DFT results

orthorhombic inverse perovskite Sr3SiO by DFT-r2SCAN -> average total dielectric constant (electronic + ionic) 26.0, mean polar optical phonon energy 33 meV, average phonon energy ⟨ħω⟩ 21 meV
rocksalt SrO by DFT-r2SCAN -> average total dielectric constant (electronic + ionic) 16.2, mean polar optical phonon energy 59 meV, average phonon energy ⟨ħω⟩ 28 meV [experiment: static permittivity = 13.1 (rocksalt)]
Cu2HgSiSe4 in Pmn21 by DFT-r2SCAN -> average total dielectric constant (electronic + ionic) 15.1, mean polar optical phonon energy 16 meV, average phonon energy ⟨ħω⟩ 20 meV
scheelite CaWO4 by DFT-r2SCAN -> average total dielectric constant (electronic + ionic) 10.4, mean polar optical phonon energy 59 meV, average phonon energy ⟨ħω⟩ 46 meV [experiment: static permittivity = 10.7 (powder, microwave permittivity measurement)]
monoclinic Hf(AsO4)F in C2/m by DFT-r2SCAN -> average total dielectric constant (electronic + ionic) 11.0, mean polar optical phonon energy 64 meV, average phonon energy ⟨ħω⟩ 49 meV
tetragonal ordered Mg0.5Cd0.5SnAs2 in I-4 by DFT-r2SCAN -> average total dielectric constant (electronic + ionic) 13.9, mean polar optical phonon energy 28 meV, average phonon energy ⟨ħω⟩ 20 meV
trigonal magnesium indium aluminum fluoride (MgInAlF6) in P312 by DFT-r2SCAN -> average total dielectric constant (electronic + ionic) 11.7, mean polar optical phonon energy 31 meV, average phonon energy ⟨ħω⟩ 38 meV
cristobalite-type BPO4 by DFT-r2SCAN -> average total dielectric constant (electronic + ionic) 4.8, mean polar optical phonon energy 134 meV, average phonon energy ⟨ħω⟩ 81 meV